DFT results

MACE-MPA-0 (machine-learned potential) predicts that NiAl2 in Immm has a V/N of 13.3 A^3/atom. PET-MAD-S 1.6 (machine-learned potential) predicts that Sn4CuAu3 in P-3m1, No. 164 has a V/N of 21.9 A^3/atom. PET-OMAD-S (machine-learned potential) gives CdMgS2 in P3m1, No. 156 a V/N of 23.6 A^3/atom. GGA-PBEsol predicts that cubic SnO2 in Pa-3, No. 205 has a V/N of 11.7 A^3/atom. In experiments on SnO2 (P42/mnm), the volume is 11.92 Å³/atom (diffraction). GGA-PBEsol predicts that Zr3C2N in P-31m has a V/N of 12.4 A^3/atom. r²SCAN predicts that ScAlN2 in Pna21, No. 33 has a V/N of 12.1 A^3/atom. GGA-PBEsol predicts that rhombohedral NiSe has a V/N of 15.3 A^3/atom. When NiSe (P63/mmc) is measured, the volume is 15.51 Å³/atom (diffraction). PET-OMat-S (machine-learned potential) predicts that Y3TiCd5Si6 in P31m has a V/N of 22.3 A^3/atom. CHGNet 0.3.0 (machine-learned potential) predicts that tetragonal ZrO2 has a V/N of 11.7 A^3/atom. In the lab, it shows a volume of 11.13 Å³/atom (diffraction). GGA-PBEsol predicts that half-Heusler ScAuSn in F-43m, No. 216 has a V/N of 22.0 A^3/atom. In experiments on it, the volume is 22.04 Å³/atom (diffraction). GGA-PBEsol predicts that TaVWSi6 in I4mm, No. 107 has a V/N of 13.4 A^3/atom. PET-OMAD-S (machine-learned potential) gives Au2AgSn in P-6m2, No. 187 a V/N of 21.1 A^3/atom. GGA-PBEsol predicts that WHf3O8 in C222 has a V/N of 13.4 A^3/atom. MACE-MPA-0 (machine-learned potential) predicts that HfReSi in P-62m, No. 189 has a V/N of 15.9 A^3/atom. GGA-PBEsol predicts that LaSbTe in P4/nmm has a V/N of 30.0 A^3/atom. LAK gives WAu in Pm-3m, No. 221 a V/N of 17.0 A^3/atom.